Computed values

With HSE06 hybrid DFT, we obtain for stishovite (SiO$_{2}$) in P4$_{2}$/mnm a theoretical band gap of 7.66 eV. In the lab, SiO2 (P42/mnm) shows an optical gap of 8.75 eV (single crystal, 290 K, optical absorption threshold).
With DFT-LDA, we obtain for a freestanding sheet of GeSSe (uniaxial strain of +2.4% in the sheet plane, transverse to the shortest primitive vector) a theoretical band gap of 0.00 eV.
Calculations on ordered Hf$_{0.75}$Ti$_{0.25}$N in Pm-3m ((001) in-plane biaxial strain of +1.5%) with DFT (PBE) yield a theoretical band gap of 0.00 eV.
Calculations on hexagonal TaSi$_{2}$ with DFT (PBE) yield a theoretical band gap of 0.00 eV. Measurements on it find a band gap of 0 eV (a metal, no gap).
Calculations on K2Se in Fm-3m (on the lattice of Rb2Se) with HSE06@PBE yield a theoretical band gap of 2.61 eV.
Calculations on PbLi$_{2}$TeO$_{6}$ in R3 with HSE06 hybrid DFT yield a theoretical band gap of 2.11 eV.
Calculations on TiSiO4 in Cmmm (-2% biaxial strain in the (001) plane) with DFT (PBEsol) yield a theoretical band gap of 1.11 eV.
With HSE03, we obtain for wurtzite Si$_{0.5}$Ge$_{0.5}$ (-2.4% [0001] uniaxial strain) a theoretical band gap of 0.60 eV. Experiment gives Si0.5Ge0.5 (alloy, amorphous) an optical gap of 1.45 eV (film, hydrogenated a-Si,Ge:H, about 50 at.% Ge, glow discharge, Tauc plot).
Calculations on ScGe$_{2}$GaSe$_{5}$ in P3m1 with DFT-LDA yield a theoretical band gap of 0.00 eV.
With HSE06@PBE, we obtain for wurtzite MgO (-0.8% [11-20] uniaxial strain) a theoretical band gap of 5.11 eV. In the lab, unstrained MgO (Fm-3m) shows a band gap of 7.7 eV (direct, optical).
With HSE06@PBE, we obtain for a freestanding sheet of MoW$_{2}$Te$_{2}$SSe$_{3}$ (ε$_{biax}$ = -0.75% in plane) a theoretical band gap of 1.93 eV.
With HSE06 hybrid DFT, we obtain for ordered CdTe$_{0.25}$S$_{0.75}$ in P-43m (+2.4% [111] uniaxial strain) a theoretical band gap of 1.37 eV.
Calculations on H2SeO3 in P1 with r2SCAN meta-GGA yield a theoretical band gap of 4.84 eV.
Calculations on GeSi$_{2}$ in P-3m1 ((0001) in-plane biaxial strain of +1%) with GFN1-xTB (tight binding) yield a theoretical band gap of 0.49 eV.
Calculations on Sb2Se3 in Pnma with HSE06@PBE yield a theoretical band gap of 1.25 eV. Experiment gives it a band gap of 1.2 eV (orthorhombic).
With DFT (PBE), we obtain for 4H-SiC in P63mc a theoretical band gap of 2.30 eV. In experiments on it, the band gap is 3.2 eV (4H, 300 K).
With HSE06@PBE, we obtain for a freestanding sheet of ordered AlTe$_{0.25}$Se$_{0.5}$S$_{0.25}$ a theoretical band gap of 2.26 eV.
With WC, we obtain for Fe$_{2}$O$_{3}$ in R-3c a theoretical band gap of 0.00 eV. As measured, Fe2O3 (phase not stated) has a band gap of 2.2 eV (bulk).
With r2SCAN meta-GGA, we obtain for PtSi in Fm-3m (at 12 gigapascals) a theoretical band gap of 0.00 eV. Experiment gives PtSi (phase not stated) at ambient pressure a band gap of 0 eV (metallic, no gap).
Calculations on PtPdSi2 in Pmn21 (-2% uniaxial strain along [100]) with DFT-LDA yield a theoretical band gap of 0.00 eV.
With HSE06 hybrid DFT, we obtain for Al$_{3}$Y$_{2}$BN$_{6}$ in P3m1 a theoretical band gap of 2.21 eV.
Calculations on GeHf$_{5}$N$_{8}$ in I-4 with DFT (PBE) yield a theoretical band gap of 1.81 eV.
With MS2, we obtain for SnTiS$_{4}$ in P3m1 a theoretical band gap of 0.66 eV.
With HSE06 hybrid DFT, we obtain for ordered Ga$_{0.25}$Al$_{0.75}$N in P3m1 a theoretical band gap of 4.71 eV. As measured, Ga0.25Al0.75N (alloy, P63mc) has a band gap of 5.2 eV (film, doped, 295 K, photoluminescence).
With HSEsol, we obtain for alpha-AlNaO$_{2}$ a theoretical band gap of 6.68 eV.
With r2SCAN meta-GGA, we obtain for PdK$_{2}$Br$_{4}$ in P4/mmm a theoretical band gap of 1.39 eV. As measured, it has an optical gap of 1.82 eV (single crystal, 8 K, optical absorption).
Calculations on SrKCO$_{3}$F in P-6m2 (+1.5% [0001] uniaxial strain) with DFT (PBEsol) yield a theoretical band gap of 4.11 eV. As measured, unstrained SrKCO3F (P-6m2) has an optical gap of 6.36 eV (single crystal, UV transmission cut-off wavelength).
Calculations on NbTa$_{2}$AsO$_{10}$ in Amm2 (biaxially strained by +3% in the (001) plane, cell otherwise fixed) with HSE06@PBE yield a theoretical band gap of 4.26 eV.
Calculations on BiScPb$_{2}$O$_{6}$ in P4/mmm (at 6 gigapascals) with PBE0 yield a theoretical band gap of 1.75 eV.
With HSE06@PBE, we obtain for ordered Ge$_{1.5}$Si$_{1.5}$N$_{4}$ in Pm ((001) in-plane biaxial strain of +1.6%) a theoretical band gap of 4.59 eV.
Calculations on a sheet of Al2SeS with DFT-LDA yield a theoretical band gap of 1.99 eV.
Calculations on ordered Ga$_{2}$Sb$_{0.5}$P$_{1.5}$As in Cm ((001) in-plane biaxial strain of -1%) with PBEsol+D3(BJ) yield a theoretical band gap of 0.21 eV.